Computed values

DFT-HSE06 predicts that RbAgIn2O4 (P-3m1) has a calculated least direct gap of 3.13 eV and a calculated band gap with spin-orbit coupling of 2.17 eV.
DFT-r2SCAN gives CoB (Pnma) a density of 7.67 g/cm³, an energy above competing phases of -128 meV/atom, a cohesive energy of 5.75 eV/atom and a states at Fermi level of 0.11 per eV per atom. In the lab, CoB (Pnma) shows a density of 7.32 g/cm³ (orthorhombic).
r²SCAN+rVV10 predicts that a (130) slab of CsSm2CuSe4 (Cmcm) (another termination) (remark: may be polar) has a surface energy of 0.83 J/m².
an estimate of Ce³⁺'s light (r²SCAN+U ΔSCF and a learned potential's force constants) gives NaBaLaSiO5 (Ima2) an estimated Stokes shift of Ce³⁺ of 0.56 eV and an estimated width of each of Ce³⁺'s two emission bands at 300 K of 304 meV.
DFT-r2SCAN gives the (0001) surface of Ti2SiSe2 (P-3m1) a work function of 5.40 eV.
DFT-r2SCAN gives the (0001) surface of TaSi2P4 (P63/mmc) a surface energy of 0.04 J/m².
DFT-r2SCAN gives Sm3InS6 (Pnnm) a density of 5.63 g/cm³.
DFT-r2SCAN predicts that PtSi2 (Fm-3m) has a density of 8.71 g/cm³, a cohesive energy of 5.43 eV/atom and a states at Fermi level of 0.246 per eV per atom.
DFT-r2SCAN gives Ta3Cr2Si3B (P63/mcm) a net magnetic moment of 0.00 μB per atom.
DFT-r2SCAN predicts that YIn(CN2)2 (Pbcn) has a shear modulus of 14 GPa and a Young's modulus of 39 GPa.
r²SCAN+rVV10 predicts that SiAsSe (P21/c) has a shear modulus of 17 GPa and a Young's modulus of 43 GPa.
r²SCAN+rVV10 gives Cs3Ga13As10 (R-3) a mean surface energy of the equilibrium shape of 0.69 J/m², a share of the equilibrium shape on its main form of face of 29 %, a flatness of the equilibrium shape of 1.01 and a formation energy of a 5 nm particle of -0.280 eV per atom.
DFT-r2SCAN predicts that Fe3Pd (Pm-3n) has a volume of 13.1 Å³ per atom. In the lab, Fe3Pd (Pm-3m) shows a volume of 13.91 Å³/atom (diffraction).
DFT-r2SCAN predicts that Mg7Zn5O12 (P4/mmm) has an energy above competing phases of 39 meV/atom.
DFT-r2SCAN predicts that SmTaON2 (Pmn21) has a bulk modulus of 214 GPa.
r²SCAN+rVV10 gives GdCuHg16Be2Se20 (P-4) a density of 7.65 g/cm³, an energy above competing phases of 59 meV/atom and a cohesive energy of 2.42 eV/atom.